Calculated properties

Task: estimate the r2SCAN+rVV10 result for tetragonal germanium monoxide (I4/m, #87).
Answer: volume 16.8 Å³ per atom

Q: What does HSE06+BSE give for triclinic CsB₃S₅ (P1, #1) (+3% [100] uniaxial strain)?
A: The binding energy of the lowest direct exciton is 1.148 eV and the energy of the lowest bright exciton is 2.853 eV.

Q: What does r2SCAN+D3(BJ) give for hexagonal mercuric oxide (-1% [112̄0] uniaxial strain) (remark: doubtful)?
A: The hole mass (harmonic mean over directions) is 1.533 m_e.

Q: What does rMS-RPBEl give for trigonal V₂IrNi₂Si₄ (P3m1, #156) (+2% [0001] uniaxial strain)?
A: The density of states within about 0.2 eV of the Fermi level is 0.427 states/eV per atom, the spin polarisation near the Fermi level is 37.54 % and the largest spin moment on one atom is 0.781 μB.

Q: What does GGA-PBEsol give for hexagonal CeZnGe (P6₃/mmc, #194)?
A: The formation energy is -0.56 eV per atom.

Q: What does PET-MAD-S 1.6 (machine-learned potential) give for CaYSe2 (R-3m) (+3% biaxial strain in the (0001) plane)?
A: The energy relative to the unstrained cell is 12.87 meV/atom and the mean in-plane stress, positive in tension is 2.763 GPa.

Task: estimate the mBJ result for HfSi2O6 (C222) (at 5 GPa) (remark: doubtful).
Answer: hole mass (harmonic mean over directions) 3.528 m_e

Q: What does MACE-MPA-0 (machine-learned potential) give for tetragonal Hf₂MoCo₆Al₃ (P4/mmm, #123) (remark: doubtful: it relaxed to a cell whose proportions differ from the given one's by over 8%)?
A: The volume is 13.3 Å³ per atom.

Task: estimate the vdW-DF result for B-type yttrium oxide.
Answer: calculated band gap 4.15 eV
When Y2O3 (Ia-3) is measured, the band gap is 5.6 eV (approximate).

Task: estimate the HSE result for triclinic CrNi₂S₄ (P1̄, #2) (remark: not the ground state).
Answer: net magnetic moment 0.16 μB per atom

Q: What does MACE-MPA-0 (machine-learned potential) give for hexagonal AuSbO₂ (P6₃/mmc, #194)?
A: The lowest optical phonon at the zone centre (negative if imaginary) is -139.0 cm⁻¹.

Q: What does MGGAC give for trigonal Mg₃Cd₂ZnSe₆ (P3m1, #156)?
A: The hole mass (harmonic mean over directions) is 0.597 m_e.

Q: What does r²SCAN give for rhombohedral SbInF₆ (R3̄, #148) (-2.25% biaxial strain in (0001), no Poisson relaxation) (remark: doubtful)?
A: The hole mass (harmonic mean over directions) is 1.834 m_e.

Task: estimate the r2SCAN+D3(BJ) result for trigonal ZrAs₂O₆F₂ (P3̄m1, #164) (remark: doubtful).
Answer: lattice constant c 5.663 Å

Q: What does r²SCAN give for rhombohedral Li₃CuF₆ (R3, #146)?
A: The volume is 9.4 Å³ per atom.

Task: estimate the r²SCAN result for cubic NbMnFeGa (P4̄3m, #215).
Answer: density of states within about 0.4 eV of the Fermi level 0.590 states/eV per atom, spin polarisation near the Fermi level -31.55 % and largest spin moment on one atom 3.515 μB

Q: What does r²SCAN give for tetragonal MnPt₃ (P4/mmm, #123) (+2.4% equibiaxial strain in (001))?
A: The density of states within about 0.4 eV of the Fermi level is 0.886 states/eV per atom, the largest spin moment on one atom is 3.949 μB and the mean in-plane stress, positive in tension is 5.918 GPa.
As measured, unstrained MnPt3 (Cu3Au type, Pm-3m) has an ordered moment of 3.6 μB (for Mn, 77 K, neutron diffraction and magnetization).

Q: What does SevenNet-l3i5 (machine-learned potential) give for orthorhombic Mn₅Ni (Pmmm, #47)?
A: The lowest optical phonon at the zone centre (negative if imaginary) is -62.32 cm⁻¹.

Task: estimate the SevenNet-l3i5 (machine-learned potential) result for MoWSi4 (P4/nmm) (+2% biaxial strain in the (001) plane).
Answer: energy relative to the unstrained cell 15.10 meV/atom and mean in-plane stress, positive in tension 8.592 GPa

Q: What does WC give for tetragonal BaCo₂Pb₂ (I4/mmm, #139)?
A: The density of states within about 0.2 eV of the Fermi level is 0.819 states/eV per atom, the spin polarisation near the Fermi level is -9.16 % and the largest spin moment on one atom is 0.636 μB.

Task: estimate the HISS result for Hf2Nb3Te4 (Cm) (+1.2% shear strain between [001] and [010]).
Answer: density of states within about 0.2 eV of the Fermi level 0.297 states/eV per atom

Task: estimate the GGA-PBEsol result for trigonal Ru₃RhCo₆ (P3m1, #156) (+3% [11̄00] uniaxial strain) (remark: doubtful).
Answer: density of states within about 0.2 eV of the Fermi level 1.087 states/eV per atom and energy relative to the unstrained cell 18.90 meV/atom

Q: What does HSE give for orthorhombic dichromium boride (+3% [100] uniaxial strain)?
A: The calculated band gap is 0.00 eV.
Measurements on unstrained Cr2B (Fddd) find a band gap of 0 eV (a metal, no gap).

Q: What does HSE give for orthorhombic Ag₂HgSiS₂Se₂ (Fmm2, #42)?
A: The formation energy is -0.40 eV per atom.